Simulation summary

DFT (r2SCAN) run on Mn24Co5 [P1] finished: formation energy from the elements = 0.08 eV/atom
r2SCAN+U shifted to the HSE06 gap run on VB₂O₄ [C2/c] finished: refractive index in the long-wavelength limit = 1.84, clamped-ion dielectric permittivity ε(∞) = 3.38, n(589 nm) = 1.86, birefringence in the long-wavelength limit = 0.081, Δn at 589 nm = 0.093, reciprocal dispersive power = 52
r2SCAN+rVV10 run on La₄As₃ [I4̄3d] finished: real dielectric function ε1(633 nm) = 2.4, optical dielectric constant (imaginary part, 633 nm) = 7.3
DFT (r2SCAN) run on Y₆Ir₅Al₇ [P6₃/mcm] finished: formation energy from the elements = -0.98 eV/atom
r2SCAN+rVV10 run on Cs₄Th₂(P₂S₆)₃ [P1̄] finished: theoretical minimum direct band gap = 2.76 eV, theoretical band gap with SOC = 2.73 eV
DFT (r2SCAN) run on gadolinium scandate (GdScO₃) [Imma] finished: Néel temperature = 4.8 K, magnetic transition temperature (MFA) = 7.6 K, Weiss constant θ = -5.1 K, magnon bandwidth = 0.60 meV, fastest spin-wave speed = 0.20 km s⁻¹, slowest magnon speed = 0.14 km s⁻¹; vs experiment: GdScO3 (Pnma): Néel temperature 2.6 K (by magnetisation and heat capacity, on a single crystal), Curie-Weiss temperature -6 K (approximate, Curie-Weiss fit 1.2-80 K, magnetic susceptibility)
r2SCAN+U shifted to the HSE06 gap run on LaFe₂SnO₆ [P1] finished: refractive index at 589 nm normal to the ab plane = 2.19, n(589 nm) at 48° from the b axis = 2.27, principal refractive index at 589 nm (18° from a) = 2.27
r2SCAN+rVV10 run on Sr₂Sn₂AsP [P4mm] finished: free-carrier plasma energy without interband screening = 4.08 eV, lowest unscreened intraband plasma energy over electric-field directions = 1.88 eV, lowest-energy plasmon = 12.59 eV, percentage of solar radiation absorbed by an opaque slab = 55 %, light transmittance τv of a 10 nm layer = 42 %, spectral width of the hyperbolic regime = 0.56 eV